First-principles data

[DFT (r2SCAN)] La2UN4 (Pbam, no. 55): bulk modulus B_0 = 153 GPa
[DFT (r2SCAN)] MgZn4Ga4 (I4/mmm, no. 139): mean atomic volume = 16.3 Å3/atom
[DFT (r2SCAN)] SrScAl4 (F-43m, no. 216): mean Bader basin volume V_Bader of Sr = 18.0 Å^3, mean Bader basin volume V_Bader of Sc = 14.3 Å^3, mean Bader basin volume V_Bader of Al = 22.8 Å^3
[r2SCAN+rVV10] C3H5CuN4S (P2_1/c, no. 14): C46 = -0.1 GPa
[DFT (r2SCAN)] Cs5Au4Br (Immm): d_NN(Cs–Au) = 3.63 Å, d_NN(Cs–Br) = 3.64 Å
[r2SCAN+U] DyCrO4 (dysprosium chromate(V)) (I4_122, no. 98): mean atomic volume = 13.1 Å3/atom; vs lab value: DyCrO4 (I41/amd): volume = 13.34 Å³/atom (diffraction)
[DFT (r2SCAN)] ZrRh5In2 (I4/mmm, no. 139): plasma energy = 2.71 eV, rms Fermi velocity ⟨v_F²⟩^(1/2) = 2.55 ×10⁵ m/s, λ × ρ_0 = 19.7 ×10⁻¹⁶ Ω m², minimum plasma energy ħω_p = 1.77 eV, plasma frequency along the direction where it is highest = 3.08 eV, resistivity–mean free path product along the best axis = 15.3 ×10⁻¹⁶ Ω m²
[DFT (r2SCAN)] La2BC2 (C2/m, no. 12): La 5d electron count per atom (filled states) = 1.9, occupied La 5d band centre relative to E_F = -2.86 eV, La 4f electron count per atom (filled states) = 0.2, occupied La 4f band centre relative to E_F = -2.15 eV, B 2p electron count per atom (filled states) = 2.3, C 2p electron count per atom (filled states) = 3.3
[DFT (r2SCAN)] Zr6FeAu2 (P-62m, no. 189): imaginary dielectric function ε_2 (interband only) at 0.5 eV = 95, imaginary dielectric function ε_2 (interband only) at 0.75 eV = 75, imaginary dielectric function ε_2 (interband only) at 1 eV = 42, imaginary dielectric function ε_2 (interband only) at 1.25 eV = 31, imaginary dielectric function ε_2 (interband only) at 1.5 eV = 25, imaginary dielectric function ε_2 (interband only) at 2 eV = 19
[DFT (r2SCAN)] YPtSn (P-62m, no. 189): principal EFG component V_zz at the Y site = 3.36 ×10²¹ V/m², asymmetry parameter of the electric field gradient at Y = 0.84, principal EFG component V_zz at the Sn site = 7.54 ×10²¹ V/m², asymmetry parameter of the electric field gradient at Sn = 0.57
[DFT (r2SCAN)] TiNiIrZn (I-4m2, no. 119): Zn 3d electron count per atom (filled states) = 9.9, occupied Zn 3d band centre relative to E_F = -7.44 eV
[r2SCAN+rVV10 shifted to the HSE06 gap] BeCN2 (Cm, no. 8): long-wavelength refractive index = 2.00, ion-clamped dielectric constant = 3.99, refractive index at a wavelength of 589 nm = 2.05, long-wavelength Δn = 0.501, optical birefringence at 589 nm = 0.546, Abbe number (ν_d) = 26
[DFT (r2SCAN)] HfSnMoO6 (P4_2nm, no. 102): average Bader charge of Hf = 2.75 e, average Bader charge of Sn = 2.58 e, average Bader charge of Mo = 2.36 e, average Bader charge of O = -1.28 e
[r2SCAN+rVV10 shifted to the HSE06 gap] C12H12CdO6 (C2221): long-wavelength refractive index = 1.85, ion-clamped dielectric constant = 3.41, refractive index at a wavelength of 589 nm = 1.94, long-wavelength Δn = 0.141, optical birefringence at 589 nm = 0.202, Abbe number (ν_d) = 10
[r2SCAN+rVV10] Ba2NdPaAs4 (P2/m, no. 10): mean atomic volume = 30.5 Å3/atom
[DFT (r2SCAN)] YSc8 (I4/mmm, no. 139): average Bader charge of Y = 0.52 e